{"formula": "OsN2", "sg": "Pnnm", "xc": "DFT-r2SCAN", "V/N [Å³/atom]": 9.1}
{"formula": "O5P2Pr4Zn2", "sg": "Cmce", "xc": "DFT-r2SCAN", "V/N [Å³/atom]": 17.2}
{"formula": "MgMoO6Pb2", "sg": "R3", "xc": "DFT-r2SCAN", "V/N [Å³/atom]": 12.8}
{"formula": "TiNbPd8", "sg": "Amm2", "xc": "DFT-r2SCAN", "V/N [Å³/atom]": 15.1}
{"formula": "Au2Mg10Pd11", "sg": "I4/mmm", "xc": "DFT-r2SCAN", "V/N [Å³/atom]": 15.8}
{"formula": "S-phase Al2CuMg", "experiment": "volume 16.55 Å³/atom (diffraction)", "xc": "DFT-r2SCAN", "V/N [Å³/atom]": 16.2}
{"formula": "AuSc2", "sg": "Pnma", "xc": "DFT-r2SCAN", "V/N [Å³/atom]": 21.3}
{"formula": "Lu2Pd2Sm", "sg": "R-3", "xc": "DFT-r2SCAN", "V/N [Å³/atom]": 23.5}
{"formula": "UNi5", "sg": "F-43m", "xc": "DFT-r2SCAN", "V/N [Å³/atom]": 12.6}
{"formula": "B4IrLu", "sg": "Cmmm", "xc": "DFT-r2SCAN", "V/N [Å³/atom]": 9.9}
{"formula": "Re6Se8Te3", "sg": "P1", "xc": "r2SCAN+rVV10", "V/N [Å³/atom]": 24.8}
{"formula": "ordered Cs0.5Li1.5Pt3", "sg": "P-31m", "xc": "DFT-r2SCAN", "V/N [Å³/atom]": 19.6}
{"formula": "AlAuBa", "sg": "P63/mmc", "xc": "r2SCAN+rVV10", "V/N [Å³/atom]": 28.9}
{"formula": "CaF6Si", "sg": "R-3", "xc": "HSE06+D3", "V/N [Å³/atom]": 13.2}
{"formula": "KO5TeV", "sg": "Pna21", "experiment": "KO5TeV (P21/c): volume 15.41 Å³/atom (293 K, diffraction)", "xc": "DFT-r2SCAN", "V/N [Å³/atom]": 15.3}
{"formula": "Ca3H2La8N9", "sg": "R3m", "xc": "r2SCAN+rVV10", "V/N [Å³/atom]": 17.9}
{"formula": "KMnO3", "sg": "P4mm", "xc": "r2SCAN+U", "V/N [Å³/atom]": 13.5}
{"formula": "Co2Si2Tb", "sg": "I4/mmm", "experiment": "volume 14.82 Å³/atom (diffraction)", "xc": "DFT-r2SCAN", "V/N [Å³/atom]": 14.5}
{"formula": "AcCaGePt", "sg": "Amm2", "xc": "DFT-r2SCAN", "V/N [Å³/atom]": 26.9}
{"formula": "BGaIn2Ir3", "sg": "Amm2", "xc": "DFT-r2SCAN", "V/N [Å³/atom]": 15.9}
{"formula": "GeNiPr", "sg": "P4/nmm", "xc": "DFT-r2SCAN", "V/N [Å³/atom]": 20.3}
{"formula": "Ba2S3Tl2", "sg": "I213", "xc": "DFT-r2SCAN", "V/N [Å³/atom]": 31.4}
{"formula": "MgZr2As3", "sg": "Immm", "xc": "DFT-r2SCAN", "V/N [Å³/atom]": 20.5}
{"formula": "In2MgPd2Sn", "sg": "R3m", "xc": "DFT (LDA)", "V/N [Å³/atom]": 20.4}